Computed values

Cu2Sc2Ge4O13 (P21/m) | DFT (r2SCAN) | volume per atom 12.5 A^3/atom [lab value: volume = 12.42 Å³/atom (diffraction)]
Br8PbPuRb2 (P2/m, #10) | r2SCAN+U | on-site magnetic moment m_Pu 4.05 μ_B
O7P2V (C2/c, #15) | r2SCAN+U | stiffness coefficient c46 5.1 GPa
BiBr6KMg (P312, #149) | r2SCAN+rVV10 | shear modulus of elasticity 6.9 GPa | Young modulus 18.4 GPa | ν 0.33 | mass density 4.09 g/cm3 | bulk modulus B 15.7 GPa | universal elastic anisotropy index 1.6
UTeO6 (P21/c) | DFT (r2SCAN) | stiffness coefficient c46 1.9 GPa
Ag7VF12 (R-3) | DFT (r2SCAN) | V–F nearest-neighbor distance 1.81 Å | Ag–F nearest-neighbor distance 2.20 Å
Sr4PS2 (Cmcm) | r2SCAN+rVV10 | shear modulus of elasticity 26.8 GPa | Young modulus 66.6 GPa | ν 0.24 | mass density 3.51 g/cm3 | bulk modulus B 42.9 GPa | universal elastic anisotropy index 0.34
Co6P4Sc (P-6m2, #187) | DFT (r2SCAN) | average Bader volume of Sc 9.7 Å3 | average Bader volume of Co 10.0 Å3 | average Bader volume of P 13.6 Å3
Ag2MgSe4Si (I-42m, #121) | r2SCAN+rVV10 shifted to the HSE06 gap | calculated excess of the optical onset over the energy gap 0.07 eV | direct optical absorption onset E_onset at 10 μm⁻¹ 3.23 eV | α_direct at λ = 589 nm 2.2 per μm | ideal solar conversion efficiency of a 0.5 micron thick PV cell without phonon-assisted absorption 22.5 %
BrI2V (C2/m, #12) | r2SCAN+U+rVV10 | magnetic polarization J 0.18 T
CoCuGa2Rh4 (P4/mmm, #123) | DFT (r2SCAN) | d ln μ/d ln V of the magnetic moment μ 0.62 | bulk modulus B 217 GPa
Lu5O12Os2 (C2/m, #12) | DFT (r2SCAN) | conduction-band density-of-states effective mass 7.6 m_0 | effective density of states for electrons at room temperature 5.3e+20 cm^-3 | energy difference from the first conduction band to the next with the same spin 0.41 eV | valence-band hole effective mass 12 m_0 | valence-band density-of-states effective mass 13 m_0 | effective density of states in the valence band at room temperature 1.1e+21 cm^-3
PdF2-type F2Ni (Pa-3, #205) | r2SCAN+U | E_above_hull 41 meV per atom | mass density 5.28 g/cm3 [lab value: F2Ni (tetragonal, P42/mnm): density = 4.7 g/cm³]
Cl6LaRb3 (R-3, #148) | r2SCAN+rVV10 | n(Rb 4p) per atom summed over filled states 6.0 | occupied Rb 4p band center relative to the valence band maximum -8.14 eV | n(La 5d) per atom summed over filled states 1.6 | n(La 4f) per atom summed over filled states 0.2 | occupied La 4f band center relative to the valence band maximum -0.32 eV | n(Cl 3p) per atom summed over filled states 5.6
BO5SbZn (C2/c, #15) | DFT (r2SCAN) | CBM effective mass 0.41 m_0
Rb2SSb2Sc2 (I4/mmm, #139) | hybrid DFT (HSE06) | calculated band-gap energy 0.00 eV